Computed values

[r²SCAN] Li3Pd2H3 [Pmmm, No. 47]: volume = 10.4 Å³/atom
[HSE06] ScRhO3 [R-3, No. 148]: volume = 11.0 Å³/atom
[r²SCAN] Pt2AgAu3 [Amm2, No. 38]: volume = 16.7 Å³/atom
[HSE06+D3] CsCaGaTe3 [Cmcm]: volume = 35.0 Å³/atom
[B3LYP] Ca3C3Se [P-6m2, No. 187]: volume = 19.5 Å³/atom
[PBEsol] KCuIn2S4 [I-42m, No. 121]: volume = 25.1 Å³/atom
[r2SCAN+rVV10] TaVO5 [Pnma, No. 62]: volume = 16.3 Å³/atom [measured: volume 16.19 Å³/atom (diffraction)]
[r²SCAN] Zn24S23 [Pm, No. 6], spin-unpolarized: volume = 19.5 Å³/atom
[r²SCAN] Ac2HfSe5 [Pnma, No. 62]: volume = 26.6 Å³/atom
[r²SCAN] RaSiSe3 [Pnma, No. 62]: volume = 29.6 Å³/atom
[r2SCAN+rVV10] Na3Li(SO4)2 [P-1, No. 2]: volume = 11.5 Å³/atom
[r²SCAN] CsGdF4 [P21/m, No. 11]: volume = 19.3 Å³/atom